Simulation summary

Task: estimate the r²SCAN+D3(BJ) result for LuScH2ClI3 [P3m1, No. 156].
Answer: CBM effective mass 3.08 m_0

Q: What does EAM (force field) give for Co3Ni2Cu2 [R3m] (at 3 GPa)?
A: The mean atomic volume is 11.1 Å³ per atom.

Task: estimate the DFT (PBEsol) result for ZrIrCo4 [F-43m].
Answer: length of lattice vector a 6.687 Å, ρ 11.53 g/cm³, mean nearest-neighbour distance 2.489 Å, minimum first-shell distance around Ir 2.771 Å and longest Ir–neighbour distance in the first coordination sphere 2.895 Å

Task: estimate the r2SCAN meta-GGA result for CaTiF6 [R-3m, No. 166].
Answer: mean atomic volume 12.0 Å³ per atom

Q: What does HSE06+D3(BJ) give for C2H5N3O3 [Cc, No. 9]?
A: The theoretical Eg^dir is 4.825 eV.

Task: estimate the DFT (PBEsol) result for Mn3Ge [Pm-3m, No. 221] (strained +3% in shear between [001] and [110]).
Answer: magnetic moment per atom 1.25 μB per atom
In experiments on unstrained Mn3Ge (D0_22, I4/mmm), the saturation moment per atom is 0.23 μB (298 K, composition Mn3.4Ge).

Q: What does r2SCAN meta-GGA give for Ta2CrFeRu2 [C2/m] (+4.5% uniaxial strain along [100], other dimensions held)?
A: The DOS within ~0.2 eV of EF is 1.090 states/eV per atom, the spin polarization around the Fermi energy is 3.34 %, the highest spin moment of any atom is 2.595 Bohr magnetons, the strain-induced change in total energy is 52.20 meV/atom and the uniaxial stress σ (positive in tension) is 14.67 GPa.

Q: What does DFT (PBEsol) give for HgCu3S3Te [P3m1, No. 156]?
A: The DOS within ~0.2 eV of EF is 0.583 states/eV per atom, the isotropic shear modulus μ (Hill approximation) is 15.23 GPa, the Hill-averaged Young's modulus is 42.88 GPa, the elastic constant C11 is 89.15 GPa, the elastic constant C12 is 68.00 GPa and the elastic constant C13 is 62.84 GPa.

Q: What does HSE06 hybrid DFT give for Ca2In [P-62m, No. 189] (remark: doubtful: it includes the strain energy of another functional's geometry)?
A: The formation enthalpy is -0.40 eV/atom.

Q: What does LAK give for WO3 [P-42_1m, No. 113] (remark: doubtful)?
A: The CBM effective mass is 0.39 m_0.
Measurements on WO3 (P21/c) find an electron mass of 0.9 m_e (298 K, approximate value).

Task: estimate the MACE-MPA-0 (machine-learned potential) result for BaNi4InO7 [F-43m, No. 216].
Answer: mean atomic volume 13.4 Å³ per atom

Task: estimate the mBJ result for Ga2Ti2O7 [C2/m, No. 12].
Answer: CBM effective mass 1.73 m_0

Task: estimate the HSE06 hybrid DFT result for HfCoAl5 [P4/mmm, No. 123].
Answer: theoretical band-gap energy 0.00 eV

Q: What does HISS give for Nb3W6Ta2Mo [Immm, No. 71] (at a pressure of 4.5 GPa)?
A: The theoretical band-gap energy is 0.00 eV.

Q: What does evGW0@r²SCAN give for Bi2Si2O7 [C2/m, No. 12] (+1% biaxial strain parallel to (001))?
A: The theoretical band-gap energy is 3.91 eV.

Task: estimate the r²SCAN+rVV10 result for MoSn2 [Fddd, No. 70].
Answer: formation enthalpy 0.01 eV/atom

Q: What does DFT-LDA give for SnReF6 [R-3, No. 148]?
A: The highest spin moment of any atom is 2.426 Bohr magnetons.

Q: What does PET-MAD-S 1.6 (machine-learned potential) give for CsTcF6 [R-3m, No. 166]?
A: The bulk elastic modulus is 14 GPa.

Task: estimate the SevenNet-l3i5 (machine-learned potential) result for TaCoCu4 [F-43m, No. 216].
Answer: formation enthalpy 0.07 eV/atom

Task: estimate the mBEEF result for Li3AsSSe3 [Cm] (remark: doubtful: a label or description may not fit the structure that was computed).
Answer: theoretical band-gap energy 2.11 eV

Task: estimate the SOGGA result for BaRuO3 [P63mc] (-3% biaxial strain in the (10-10) plane).
Answer: DOS within ~0.2 eV of EF 0.755 states/eV per atom

Q: What does TASK give for Cs2MnF6 [P-3m1, No. 164]?
A: The magnetic moment per atom is 0.33 μB per atom.

Q: What does rSCAN give for V2MoNi [P4/mmm, No. 123]?
A: The DOS within ~0.2 eV of EF is 1.242 states/eV per atom and the mean magnitude of the group velocity on the Fermi surface is 2.415 10⁵ m/s.

Task: estimate the HSE06 hybrid DFT result for AgBC4N4 [P-43m, No. 215].
Answer: mean atomic volume 19.3 Å³ per atom

Q: What does EAM (force field) give for CoNi4Cu3 [Cmmm, No. 65]?
A: The bulk elastic modulus is 159 GPa.

Q: What does MACE-MPA-0 (machine-learned potential) give for Pt5NiAu4 [P4/mmm, No. 123]?
A: The mean atomic volume is 16.1 Å³ per atom.

Task: estimate the DFT (PBEsol) result for ZnSe.
Answer: isotropic shear modulus μ (Hill approximation) 28.81 GPa, Hill-averaged Young's modulus 75.38 GPa, elastic constant C11 89.38 GPa, elastic constant C12 53.53 GPa and elastic constant C44 39.61 GPa
Measurements on it find a shear modulus of 29.1 GPa, a Young's modulus of 71 GPa (Kodak Irtran 4), a C11 of 80.96 GPa (cubic, single crystal, 298 K), a C12 of 50.7 GPa (cubic) and a C44 of 44.05 GPa (single crystal).

Q: What does r2SCAN meta-GGA give for RbIn3I4 [Cmmm]?
A: The mean atomic volume is 44.7 Å³ per atom.

Task: estimate the r2SCAN meta-GGA result for MoRh2Al3 [P4/mmm, No. 123].
Answer: DOS within ~0.2 eV of EF 0.519 states/eV per atom, spin polarization around the Fermi energy 26.22 % and highest spin moment of any atom 0.563 Bohr magnetons

Q: What does WC give for ordered MnGa0.2Al0.8 [P4/mmm, No. 123]?
A: The magnetic moment per atom is 1.01 μB per atom.

Q: What does DFT-LDA give for Bi2Se3 [P2_1/m, No. 11] (remark: doubtful)?
A: The directionally averaged hole effective mass (harmonic mean) is 0.697 m_0.
In experiments on Bi2Se3 (R-3m), the hole mass is 0.12 m_e.

Q: What does DFT (PBEsol) give for LiCaBN2 [I-4m2, No. 119] (remark: without LO-TO splitting)?
A: The maximum zone-center phonon frequency (no LO-TO splitting) is 1674 cm^-1.